Computed values

MS-PBEl predicts that tetragonal FePbGe (P4_2/mcm, no. 132) has a mean density of states in a window of roughly ±0.4 eV centred on E_F of 0.552 states/eV per atom, a near-E_F spin polarization of -22.31 % and a highest spin magnetic moment among all atomic sites of 2.582 μB.
PBEsol predicts that orthorhombic VMo3B4 (Cmc2_1, no. 36) (ordered Cmc21 structure with 50% unlike-atom pairs) has a mean density of states in a window of roughly ±0.4 eV centred on E_F of 0.521 states/eV per atom, a G_H of 181.4 GPa, a Young's modulus E in the Hill approximation of 457.4 GPa, a maximum phonon frequency at Γ (simulation cell) of 735.6 cm^-1, an energy per atom referenced to the Pm atomic arrangement of 3.788 meV per atom and an isotropic Poisson ratio (VRH) of 0.260.
r2SCAN gives orthorhombic Pt6Zn3Al2Ga (Cmmm, no. 65) a mean density of states in a window of roughly ±0.4 eV centred on E_F of 0.245 states/eV per atom.
PBEsol gives cubic PtFe15 (Pm-3m, no. 221) (under uniaxial strain of -0.5% in the [001] direction) a mean density of states in a window of roughly ±0.4 eV centred on E_F of 0.904 states/eV per atom, a near-E_F spin polarization of 16.44 %, a highest spin magnetic moment among all atomic sites of 2.357 μB, an elastic strain energy of 0.188 meV per atom and an applied uniaxial stress (σ > 0 for tension) of -0.912 GPa.
OFR2 predicts that tetragonal InYTe2 (P4/mmm, no. 123) has a mean density of states in a window of roughly ±0.4 eV centred on E_F of 0.316 states/eV per atom.
PBEsol gives tetragonal Ca2FeO3Cl (P4/nmm, no. 129) a mean density of states in a window of roughly ±0.4 eV centred on E_F of 0.396 states/eV per atom, a near-E_F spin polarization of -68.67 % and a highest spin magnetic moment among all atomic sites of 3.382 μB. As measured, it has an ordered moment of 3.89 μB (for Fe, at 4 K, by neutron diffraction, on a powder).
r2SCAN predicts that Nb4VB6 (Cmmm) has a mean density of states in a window of roughly ±0.4 eV centred on E_F of 0.318 states/eV per atom.
r2SCAN predicts that Fe2Co2Pd5Au3 (Cm) has a mean density of states in a window of roughly ±0.4 eV centred on E_F of 0.607 states/eV per atom, a near-E_F spin polarization of -58.66 % and a highest spin magnetic moment among all atomic sites of 3.489 μB.